Q: What does DFT (PBEsol) give for As4PdPt [P-1]?
A: The theoretical lowest direct band-gap energy E_dir is 0.627 eV.

Task: estimate the r2SCAN+rVV10 result for AlGaInPSb2 [C2221].
Answer: theoretical lowest direct band-gap energy E_dir 0.563 eV

Q: What does PBE0@PBE give for AlIn2P2Sb [Imm2]?
A: The theoretical lowest direct band-gap energy E_dir is 1.595 eV.

Task: estimate the DFT-LDA result for the (10-10) surface of wurtzite ZnO [P63mc] (8.5 Å film).
Answer: theoretical lowest direct band-gap energy E_dir 1.239 eV
When bulk ZnO (wurtzite, P63mc) is measured, the band gap is 3.4 eV (300 K).

Q: What does DFT-LDA give for 3R-S2W?
A: The theoretical lowest direct band-gap energy E_dir is 1.901 eV.
When it is measured, the smallest direct gap is 2.06 eV (3R, 77 K, A exciton transition energy, exciton binding not added).

Q: What does HSE06@PBE give for the AlAs3Ga2(010) surface [Imm2] (d_slab = 6.1 Å)?
A: The theoretical lowest direct band-gap energy E_dir is 1.455 eV.

Task: estimate the DFT (PBEsol) result for the AlBi2Ga(11-20) surface [P3m1] (d_slab = 11.2 Å).
Answer: theoretical lowest direct band-gap energy E_dir 0.427 eV

Q: What does HSEsol give for the 4H-Ge(0001) surface (13.4 Å film with H-terminated surfaces)?
A: The theoretical lowest direct band-gap energy E_dir is 0.726 eV.

Q: What does DFT (PBEsol) give for the (001) surface of Ag2Se [P212121] (3.8 Å film)?
A: The theoretical lowest direct band-gap energy E_dir is 0.980 eV.
Experimentally, bulk Ag2Se (P212121) has a band gap of 0.08 eV (293 K).

Task: estimate the HSE06 hybrid DFT result for a nanosheet of PtS2 [P-3m1] (1 ML).
Answer: theoretical lowest direct band-gap energy E_dir 2.869 eV

Task: estimate the PBE+D3(BJ) result for a sheet of SnPtSe4 [C2/m] (2 layers).
Answer: theoretical lowest direct band-gap energy E_dir 0.716 eV

Task: estimate the DFT (PBEsol) result for the HfPbS3(010) surface [Pnma] (d_slab = 3.8 Å).
Answer: theoretical lowest direct band-gap energy E_dir 2.250 eV

Q: What does r2SCAN+D3(BJ) give for a nanosheet of Ga2SSe [P3m1] (1 ML)?
A: The theoretical lowest direct band-gap energy E_dir is 2.881 eV.

Task: estimate the DFT (PBEsol) result for the half-Heusler NiSnTi(110) surface (d_slab = 4.1 Å).
Answer: theoretical lowest direct band-gap energy E_dir 0.395 eV

Task: estimate the rev-vdW-DF2 result for a sheet of PbV2O6 [C2/m] (2 layers).
Answer: theoretical lowest direct band-gap energy E_dir 1.931 eV
Experimentally, bulk PbV2O6 (Pnma) has a band gap of 2.6 eV.

Task: estimate the DFT (PBEsol) result for the zinc-blende GeSi(110) surface (3.9 Å film with H-terminated surfaces).
Answer: theoretical lowest direct band-gap energy E_dir 2.086 eV

Task: estimate the DFT (PBEsol) result for In5P3As2 [R3m] (remark: doubtful: the gap is so narrow that the bands may be crossed or inverted).
Answer: theoretical lowest direct band-gap energy E_dir 0.081 eV
When In5P3As2 (alloy, F-43m) is measured, the band gap is 0.93 eV (film, 4 K, photoluminescence).

Q: What does DFT (PBEsol) give for the Ga2InSb3(100) surface [I-4m2] (d_slab = 4.4 Å)?
A: The theoretical lowest direct band-gap energy E_dir is 0.694 eV.

Task: estimate the HSE06@PBE result for Hf3SSe7Zr [Cm].
Answer: theoretical lowest direct band-gap energy E_dir 0.991 eV

Task: estimate the HSE06+D3(BJ) result for the γ-CuI(110) surface [F-43m] (d_slab = 10.6 Å).
Answer: theoretical lowest direct band-gap energy E_dir 2.943 eV
Experiment gives bulk CuI (γ, F-43m) a band gap of 3.1 eV (direct).

Q: What does PBE0@PBE give for the (110) surface of rock-salt CaSe [Fm-3m] (6.2 Å film)?
A: The theoretical lowest direct band-gap energy E_dir is 2.886 eV.
Experimentally, bulk CaSe (NaCl type, Fm-3m) has a smallest direct gap of 4.9 eV (single crystal, 2 K, direct gap at X point).

Task: estimate the HSE06+D3(BJ) result for HgSeTeZn [P3m1].
Answer: theoretical lowest direct band-gap energy E_dir 0.608 eV

Q: What does DFT-LDA give for a nanosheet of BN [Fmm2] (4 layers thick)?
A: The theoretical lowest direct band-gap energy E_dir is 3.920 eV.
Experiment gives BN (hexagonal layered, P63/mmc) a smallest direct gap of 6.36 eV (film, 300 K, photocurrent excitation spectroscopy).

Q: What does HSE06 hybrid DFT give for the MgO(110) surface (d_slab = 6.0 Å)?
A: The theoretical lowest direct band-gap energy E_dir is 3.368 eV.
As measured, bulk MgO (rock-salt, Fm-3m) has a band gap of 8.0 eV (approximate value).

Q: What does r2SCAN meta-GGA give for Ga3Al2Sb5 [Imm2]?
A: The theoretical lowest direct band-gap energy E_dir is 0.939 eV.
When Al0.4Ga0.6Sb (alloy, F-43m) is measured, the band gap is 1.16 eV (300 K, cast ingot, p-type 8.6e17 to 2.8e18 cm-3, optical).

Q: What does HSE06 hybrid DFT give for AlAsBSb [R3m]?
A: The theoretical lowest direct band-gap energy E_dir is 1.811 eV.

Task: estimate the PBEsol+D3(BJ) result for LiI [Fm-3m].
Answer: theoretical lowest direct band-gap energy E_dir 4.653 eV
Measurements on it find a band gap of 6.1 eV (rock salt, mostly low-temperature values).

Task: estimate the r2SCAN meta-GGA result for the (110) surface of Ba2CaMoO6 [Fm-3m] (11.8 Å film).
Answer: theoretical lowest direct band-gap energy E_dir 2.510 eV

Task: estimate the DFT-LDA result for a nanosheet of MoS2Se2W [Pm] (1 ML).
Answer: theoretical lowest direct band-gap energy E_dir 1.597 eV
As measured, MoS2Se2W (alloy, P63/mmc) has an optical gap of 1.74 eV (nanostructure, UV-Vis absorbance).

Q: What does PBE0@PBE give for the α-quartz GeO2(0001) surface [P3221] (d_slab = 5.8 Å)?
A: The theoretical lowest direct band-gap energy E_dir is 4.574 eV.
Experiment gives bulk GeO2 (hexagonal, quartz type, P3121) a band gap of 6.6 eV.

Q: What does HSE06@PBE give for monoclinic NaOH [P21/m]?
A: The theoretical lowest direct band-gap energy E_dir is 4.859 eV.

Task: estimate the HSE06 hybrid DFT result for CFO3RbSr [P-6m2].
Answer: theoretical lowest direct band-gap energy E_dir 5.970 eV